Crystal	Symmetry	Case	Theory	Remark	Result	observed
YAg<sub>2</sub>Si<sub>2</sub>	I4/mmm	-	r2SCAN+rVV10	-	electronic DOS in a window of about ±0.2 eV centered on the Fermi energy 0.193 states/eV per atom	-
KLiSe	P-6m2	-	HSE06 hybrid DFT	-	calculated smallest direct gap 3.183 eV	-
TaNbTi2C2	P3m1	on the lattice of TaNbMo2C2	DFT (PBEsol)	-	ρλ figure of merit for c-axis transport 9.036 10⁻¹⁶ Ω m²	-
Mg<sub>2</sub>HfIn	C2/m	-	DFT (PBEsol)	-	electronic DOS in a window of about ±0.4 eV centered on the Fermi energy 0.437 states/eV per atom	-
SnGe<sub>2</sub>STe<sub>2</sub>	P3m1	-	r2SCAN-L	-	formation energy per atom -0.18 eV/atom	-
PtNiSi	P4/nmm	-	HSE06 hybrid DFT	-	calculated VBM–CBM gap 0.00 eV	PtNiSi (P-62m): band gap = 0 eV (metallic, no gap)
BaSrZn<sub>2</sub>SiGa	P3m1	lattice parameters set to BaSrZn<sub>2</sub>SiSn values	DFT (PBEsol)	-	electronic DOS in a window of about ±0.2 eV centered on the Fermi energy 0.692 states/eV per atom; ⟨ρλ⟩ (orientational average) 21.84 10⁻¹⁶ Ω m²; (ρλ)_ab 18.27 10⁻¹⁶ Ω m²	-
Sn<sub>2</sub>PtS<sub>3</sub>Se<sub>3</sub>	Cm	under 1 GPa pressure	rVV10	without LO-TO splitting	maximum zone-center phonon frequency (no LO-TO splitting) 303 cm^-1	-
RbKAu2SeS	Amm2	-	rev-vdW-DF2	doubtful: it includes the strain energy of another functional's geometry	formation energy per atom -0.74 eV/atom	-
FrLuSe2	R-3m	-	SCAN+rVV10	-	direction-averaged hole mass m<sub>h</sub> (harmonic mean) 0.421 m0	-
MgNbOsGa	F-43m	-	CAM-B3LYP	-	calculated VBM–CBM gap 3.31 eV	-
Ga<sub>2</sub>AlP<sub>2</sub>As	Cm	uniaxially strained by +1.6% along [100]	r2SCAN meta-GGA	-	ε<sub>s</sub> 11.4	-